Computed values

compound & space group & case & method & remark & result & observed \\
\hline
cubic perovskite BaNbO$_{3}$ & - & - & PBEsol & - & D(E) averaged from about 0.2 eV below to about 0.2 eV above E$_{F}$ 0.246 states/eV per atom & - \\
monoclinic ordered Hf$_{0.25}$Zr$_{0.25}$Ti$_{0.5}$O$_{2}$ & #6 & - & r²SCAN & - & a 6.185 Å; b 3.619 Å; cell parameter along the c axis 6.721 Å; ρ 5.971 g/cm³; mean NN distance 1.906 Å; conventional unit-cell parameter β 114.2 ° & - \\
ScSb$_{3}$Se$_{4}$Te$_{2}$ & - & sheet, uniaxial strain ε$_{yy}$ = +3%, y in-plane and ⊥ shortest lattice vector & LAK & doubtful & ionization energy 5.82 eV & - \\
monoclinic Zr$_{2}$NbVO$_{8}$F$_{2}$ & #8 & - & PBEsol & - & average volume per atom 14.0 A^3/atom & - \\
orthorhombic LaOsAl$_{4}$ & #51 & (010) biaxial strain, ε = +1.2% & r²SCAN & - & computed E$_{g}$ 0.00 eV & - \\
orthorhombic CoNiB$_{2}$ & #26 & - & SevenNet-l3i5 (machine-learned potential) & - & average volume per atom 7.9 A^3/atom & - \\
Lu2ScAlO6 & C2/m & -3% uniaxial strain along [010] & r²SCAN & - & computed E$_{g}$ 4.43 eV & - \\
Zr3Rh & Pm-3n & - & MS-B86bl & - & formation energy per atom -0.35 eV atom⁻¹ & - \\
trirutile Ta$_{2}$VO$_{6}$ & - & (001) biaxial strain, ε = +1% & EV93 & not the ground state & magnetic moment 0.33 μ_B/atom & - \\
rhombohedral Ti$_{2}$V$_{3}$Rh & #166 & - & PBEsol & - & formation energy per atom -0.28 eV atom⁻¹ & - \\
rhombohedral GaBN$_{2}$ & #160 & - & r²SCAN & - & direction-averaged hole mass m$_{h}$ (harmonic mean) 0.562 mₑ & - \\
Nb2Au & I4/mcm & - & SevenNet-l3i5 (machine-learned potential) & without LO-TO splitting & maximum zone-center phonon frequency (no LO-TO splitting) 227 1/cm & - \\
In2Al2PAs3 & Cmm2 & -3% biaxial strain in the (001) plane & HSE06 & - & computed E$_{g}$ (direct) 1.691 eV; energy difference ΔE with respect to the unstrained lattice 15.46 meV/atom; mean in-plane stress σ$_{∥}$ (positive = tensile) -3.425 GPa & - \\
monoclinic C$_{4}$HAs$_{5}$ & #14 & - & PET-OMAD-S+D3(BJ) (machine-learned potential) & - & average volume per atom 15.2 A^3/atom & - \\
Ti3HfMn4 & Fmmm & - & SevenNet-0 (machine-learned potential) & - & lowest ω$_{opt}$(Γ) (< 0 if imaginary) 65.91 1/cm & - \\
hexagonal Mn$_{3}$Ga & #194 & - & MS-PBEl & - & D(E) averaged from about 0.2 eV below to about 0.2 eV above E$_{F}$ 1.011 states/eV per atom; spin polarization around the Fermi energy 2.54 %; largest atomic spin magnetic moment 1.804 μB & Mn3Ga (I4/mmm): ordered moment = 2 μB (powder, for Mn, neutron diffraction) \\